Simulation summary

When HfW2Ti5C8 [C2/m] is calculated with DFT-PBE, the lowest zone-center optical phonon frequency (negative if imaginary) is 86.65 cm^-1. We ran PBE+U on MgMn4O9 [P4/n] and found that its formation energy per atom is -1.75 eV atom⁻¹. When Li2BiSbO4 [Pmma] is calculated with DFT-r2SCAN, the hole effective mass (harmonic mean over directions) is 0.580 m0. When GaIn3N4 [P3m1] (strained +1.8% in shear between [11-20] and [0001]) is calculated with PBE+SOC, the strain-induced change in total energy is 0.706 meV/atom and the shear stress is 0.829 GPa. We ran rev-vdW-DF2 on C2Ge2PbSi3 [P3m1] (at a pressure of 4 GPa) (remark: doubtful: the k-mesh, or the interpolation on it, may be too coarse) and found that its density of electronic states g(E) within roughly 0.2 eV on either side of the Fermi level is 0.172 states/eV per atom. We ran DFT-r2SCAN on moncheite (PtTe2) and found that its total density of states (TDOS) at E_F is 0.421 states/eV per atom. We ran PET-MAD-S 1.6 (machine-learned potential) on NTi (biaxial ε_∥ = +2%, (110) plane) and found that its strain-induced change in total energy is 11.45 meV/atom and its average in-plane stress (σ_xx + σ_yy)/2 (tensile > 0) is 9.361 GPa. When CaZrCSe [P3m1] is calculated with vdW-DF, the formation energy per atom is -0.68 eV atom⁻¹. We ran DFT-PBE on CuIn2 [Amm2] (at 2 GPa) and found that its density of electronic states g(E) within roughly 0.2 eV on either side of the Fermi level is 0.389 states/eV per atom. We ran DFT-PBE on AlO4Ta [I-4m2] and found that its calculated band gap is 2.35 eV. Experimentally, NZr (rock-salt, Fm-3m) has a formation enthalpy of -88 kcal/mol (298 K). When NZr [P-6m2] is calculated with optB86b-vdW, the formation energy per atom is -1.60 eV atom⁻¹. When BaO6SrZr2 [R3m] is calculated with r2SCAN0, the calculated band gap is 6.03 eV. When Ga3InTe4 [P3m1] (-1% [1-100] uniaxial strain) is calculated with PBE+D3(BJ), the volume per atom is 31.0 Å3/atom. When BP (F-43m) is measured, the bulk modulus is 173 GPa. When rock-salt BP is calculated with DFT-PBEsol, the incompressibility is 170 GPa. We ran PET-MAD-S 1.6 (machine-learned potential) on Al6As2PSb3 [Pm] and found that its lowest zone-center optical phonon frequency (negative if imaginary) is 49.91 cm^-1. We ran DFT-PBEsol on NiSi2Zr [P4/mmm] (in the TiNiSi2 lattice) and found that its density of electronic states g(E) within roughly 0.2 eV on either side of the Fermi level is 0.395 states/eV per atom and its maximum atom-resolved spin moment is 0.000 Bohr magnetons. When AlInN2 [P3m1] (biaxial ε_∥ = +2%, (0001) plane) is calculated with DFT (LDA), the strain-induced change in total energy is 9.963 meV/atom and the average in-plane stress (σ_xx + σ_yy)/2 (tensile > 0) is 6.093 GPa. We ran DFT-PBE on CuGaSeTe [P4/mmm] and found that its volume per atom is 21.0 Å3/atom. When CoFe3NiPd [Amm2] (-1.5% [001] uniaxial strain) is calculated with MACE-MPA-0 (machine-learned potential), the strain-induced change in total energy is 0.651 meV/atom and the uniaxial tensile stress (negative in compression) is -1.113 GPa. We ran DFT-PBE on Ge2SiSn [P-4m2] and found that its isotropic shear modulus μ (Hill approximation) is 37.54 GPa, its E_Hill is 92.05 GPa, its elastic constant C11 is 109.8 GPa, its elastic constant C12 is 22.08 GPa, its elastic constant C13 is 36.58 GPa and its elastic constant C33 is 94.14 GPa. Experiment gives AlN (P63mc) a volume of 10.43 Å³/atom (diffraction). When AlN is calculated with DFT-PBE, the volume per atom is 10.6 Å3/atom. When Fe6CoPt [P4/mmm] (+1% biaxial strain in the (001) plane) is calculated with DFT-PBEsol, the volume per atom is 11.9 Å3/atom. We ran DFT-PBEsol on MoCoSi [F-43m] (-3% biaxial strain in the (001) plane) and found that its volume per atom is 13.4 Å3/atom. We ran DFT-PBE on CuNi [I4_1/amd] (biaxial ε_∥ = +2.25%, (001) plane) and found that its lattice parameter a is 3.655 Å, its c-axis lattice parameter is 6.854 Å, its ρ_calc is 8.866 g cm⁻³, its average nearest-neighbor distance is 2.505 Å, its shortest bond length from Ni to its first coordination sphere is 2.505 Å and its distance from Ni to its farthest first-shell neighbor is 2.585 Å.